Calculated properties

orthorhombic ordered Ta0.25Nb0.75O2 (Cmmm), (010) surface plane, 7.0 Å film by PBEsol -> work function 3.97 eV
MgPt2Al, film, in (001) orientation,, about 10 Å thick (on the ordered crystal's own axes), with Ag for the outermost Mg by optB88-vdW -> work function 4.80 eV
PdNb2S6, neutral Nb vacancy (V_Nb) in a sheet, 27-atom cell by PBEsol -> work function 5.22 eV
WS2, substitutional Cl impurity at the S site (Cl_S) in a sheet, under -2% of biaxial strain in its plane, 1 in 24 by PBE (remark: doubtful) -> work function 3.99 eV
Ca3Hg2, film, in (100) orientation,, about 8 Å thick by PBEsol -> work function 3.06 eV
δ′-NbN (P63/mmc), (10-10) surface, 5.0 Å film by PBEsol -> work function 4.33 eV [experiment: NbN (phase not stated): work function 3.92 eV]
TiTaSi4 (Amm2), (010) surface, 3.5 Å film by LDA -> work function 4.70 eV
monoclinic MoAs2 (C2/m), (100) surface plane, 11.9 Å film by r2SCAN -> work function 4.59 eV
TaSi2, (0001) film, about 9 Å thick, with W for the outermost Ta by r2SCAN -> work function 4.57 eV
orthorhombic AuGa (Pnma), (001) surface plane, 9.4 Å film by PBEsol -> work function 4.30 eV
hcp Ru (P63/mmc), (10-10) surface plane, 14.1 Å film by PBEsol -> work function 4.65 eV [experiment: work function 4.6 eV (single crystal, (10-10) face, recommended from several methods)]
orthorhombic W3GeSi5 (Fmm2), (010) surface plane, 6.9 Å film by PBE -> work function 4.34 eV
cubic MnSe (Fm-3m), (001) surface plane, 10.5 Å film by PBEsol (remark: not the ground state) -> work function 4.13 eV
rock-salt PbTe (Fm-3m), (110) surface, 7.0 Å film by PBE -> work function 4.45 eV [experiment: PbTe (cubic, Fm-3m): work function 5 eV (298 K)]
MgAl2 (P-3m1), (10-11) surface, 10.1 Å film by BLYP -> work function 3.01 eV
orthorhombic FeB4, (010) surface plane, 7.9 Å film by PBEsol (remark: doubtful) -> work function 5.83 eV
Ti2ZrCN2 (I4/mmm), (110) surface, 8.8 Å film by r2SCAN -> work function 2.87 eV
L12 Fe3Pt (Pm-3m), (111) surface, 8.6 Å film by PBE -> work function 4.82 eV
NbIrSi (Pnma), (001) surface, 14.5 Å film by PBEsol -> work function 4.36 eV
orthorhombic TiNbSi4 (F222), (110) surface plane, 4.1 Å film by r2SCAN+SOC -> work function 4.07 eV
rhombohedral graphite (C), 2D sheet, 3 layers by HSE06 (remark: doubtful) -> work function 4.34 eV [experiment: C (graphene monolayer, P63/mmc): work function 4.4 eV (monolayer, UPS)]
Hf2ZrNb2S10, Sb substituting for S (site 6 of 10) in a sheet, 10% Sb by PBEsol (remark: doubtful) -> work function 5.40 eV
cubic Pd (Fm-3m), (111) surface plane, 4.5 Å film by RPBE -> work function 5.04 eV [experiment: work function 5.67 eV ((111) face, from a review of measurements)]
GeSb2Te4 (R3m), sheet, 2 layers by rev-vdW-DF2 (remark: doubtful) -> work function 5.29 eV
SnPtSe4, neutral Sn vacancy (V_Sn) in a sheet, under -2% of biaxial strain in its plane, 36-atom cell by PBEsol -> work function 5.11 eV
monoclinic TiSnS2Se2 (C2/m), 2D sheet, 2 layers by LDA -> work function 6.00 eV
tetragonal TaVWSi6 (I4mm), (110) surface plane, 4.5 Å film by BLYP -> work function 3.82 eV
epsilon-FeSi, (001) surface plane, 6.7 Å film by PBEsol (remark: doubtful) -> work function 4.67 eV
monoclinic HfNb2C3 (C2/m), (100) surface plane, 4.8 Å film by PBE -> work function 3.62 eV
Ca2CuO2Br2, Te substituting for Br in a sheet, 1 in 8 by PW91 (remark: doubtful) -> work function 5.71 eV
Ta2VS6, 2D sheet by PBEsol -> work function 5.95 eV
L10 NiFe (P4/mmm), (110) surface plane, 5.2 Å film by PBEsol -> work function 4.83 eV